Calculated properties

tetragonal Cu<sub>2</sub>P<sub>2</sub>Si (I-42d) by PET-OMAD-S (machine-learned potential) → bulk modulus K 113 GPa
orthorhombic Cu<sub>3</sub>Ta<sub>13</sub> (Amm2) by r2SCAN meta-GGA → density 15.53 g/cc, average nearest-neighbour interatomic distance 2.753 Å, unit-cell parameter a 6.615 Å, unit cell dimension b 9.103 Å, lattice parameter c 9.030 Å, Ta-site bond distance averaged over the first neighbor shell 2.937 Å
tetragonal Cu<sub>2</sub>GaTe<sub>4</sub>Zn (I-4), ε_[100] = +1%, uniaxial by TM → density of states N(E) averaged over approximately E<sub>F</sub> ± 0.2 eV 0.459 states/eV per atom
hexagonal GeMn (P6/mmm), opposite spins on successive (0001) layers by HSE12s → density of states N(E) averaged over approximately E<sub>F</sub> ± 0.4 eV 0.420 states/eV per atom, largest single-site spin moment (m<sub>max</sub>) 4.389 μB, ΔE vs. FM start 128.9 meV per Mn atom; vs lab value: GeMn (B20 cubic, P213): ordered moment = 1.83 μB (for Mn, 10 K, neutron powder diffraction)
Cr2PdTe6 (P-31m), +0.5% uniaxial strain along [11-20] by rev-vdW-DF2 → volume per atom 25 Å^3/atom
monoclinic CuGd<sub>2</sub>Zn<sub>2</sub> (C2/m) by r2SCAN meta-GGA (remark: doubtful: it relaxed to a cell whose proportions differ from the given one's by over 8%) → volume per atom 21 Å^3/atom
Be2Ge2P3As (C2) by WC → theoretical E<sub>g</sub>^dir 1.114 eV
tetragonal Hf<sub>4</sub>InRu<sub>5</sub> (P4/mmm) by optB88-vdW → volume per atom 17 Å^3/atom
ε-NTi<sub>2</sub> (P4<sub>2</sub>/mnm), under biaxial strain of -1.2% in the (110) plane by SevenNet-l3i5 (machine-learned potential) → strain energy 4.703 meV atom⁻¹, avg. in-plane stress (+ = tension) -5.137 GPa
orthorhombic Ba<sub>3</sub>Sn<sub>5</sub> (Cmcm), under biaxial strain of +1% in the (001) plane by DFT (PBEsol) → strain energy 1.316 meV atom⁻¹, avg. in-plane stress (+ = tension) 0.730 GPa
tetragonal AgCu<sub>5</sub>P (P4/mmm), under biaxial strain of +2.4% in the (100) plane by MACE-MPA-0 (machine-learned potential) → volume per atom 14 Å^3/atom
hexagonal Au<sub>2</sub>Pb<sub>3</sub> (P6<sub>3</sub>/mmc) by AM05 → density of states N(E) averaged over approximately E<sub>F</sub> ± 0.2 eV 0.494 states/eV per atom
orthorhombic Cu<sub>4</sub>HgZn<sub>3</sub>Zr<sub>8</sub> (Immm) by DFT (PBEsol) → density of states N(E) averaged over approximately E<sub>F</sub> ± 0.4 eV 0.920 states/eV per atom
MgLa2GeO6 (R-3) by vdW-DF-cx (remark: doubtful) → directionally averaged hole effective mass (harmonic mean) 1.666 m₀
AgNCO (P21/m), at 3 GPa by TPSSh → theoretical E<sub>g</sub>^dir 4.034 eV
rhombohedral AsB<sub>5</sub>P<sub>2</sub>Sb<sub>2</sub> (R3m), R3m-type order, 12% pairs of dissimilar atoms by DFT (PBEsol) → ΔE<sub>f</sub> 0.1 eV atom⁻¹